Computed values

According to DFT (r2SCAN), As$_{2}$Nb (space group C2/m, #12) has a lattice constant a of 9.374 Å, a unit cell dimension b of 3.421 Å and a lattice parameter c of 7.839 Å. In the lab, it shows a = 9.356, b = 3.383, c = 7.797 Å (powder X-ray diffraction, on the paper's own axes).
According to hybrid DFT (HSE06), a Sc atom occupying a W lattice site in tetragonal CaO$_{4}$W (site fraction 1/8) has a lattice constant a of 5.287 Å, a lattice parameter c of 11.42 Å, an average distance from the dopant site to its 4 nearest neighbors of 1.991 Å and a relative change in volume per atom of 1.065 %.
At the DFT (r2SCAN) level, a freestanding sheet of Mo$_{3}$S$_{2}$Se$_{8}$W$_{2}$ shows a lattice constant a of 3.289 Å, a unit cell dimension b of 28.46 Å and a distance between the outermost atomic planes of 3.524 Å.
According to DFT (PBEsol), double perovskite Ba$_{2}$HoNbO$_{6}$ has a lattice constant a of 8.396 Å. In the lab, it shows a = 8.439 Å (polycrystal, powder X-ray diffraction).
According to hybrid DFT (HSE06), a Pt atom occupying a Ti lattice site in karrooite (MgO$_{5}$Ti$_{2}$) (space group Cmcm, #63) (site fraction 1/12) has a lattice constant a of 3.740 Å, a unit cell dimension b of 9.714 Å, a lattice parameter c of 9.991 Å, an average distance from the dopant site to its 6 nearest neighbors of 1.996 Å and a relative change in volume per atom of 0.643 %.
At the DFT (r2SCAN) level, Au$_{2}$In$_{3}$Sb (space group P-4m2, #115) shows a lattice constant a of 4.694 Å and a lattice parameter c of 6.665 Å.
At the DFT (r2SCAN) level, an Al atom occupying a Pt lattice site in BaPt (space group P6$_{3}$/mmc, #194) (x_Al = 25%) shows a lattice constant a of 5.405 Å, a lattice parameter c of 5.085 Å, an average distance from the dopant site to its 2 nearest neighbors of 2.421 Å and a relative change in volume per atom of 5.671 %.
At the DFT (r2SCAN) level, a F atom occupying an O lattice site (site 6 of 7) in O$_{7}$PbZr$_{3}$ (space group P2$_{1}$/m, #11) (site fraction 1/28) shows a lattice constant a of 7.145 Å, a unit cell dimension b of 3.998 Å, a lattice parameter c of 11.65 Å, an average distance from the dopant site to its 4 nearest neighbors of 2.370 Å and a relative change in volume per atom of 0.942 %.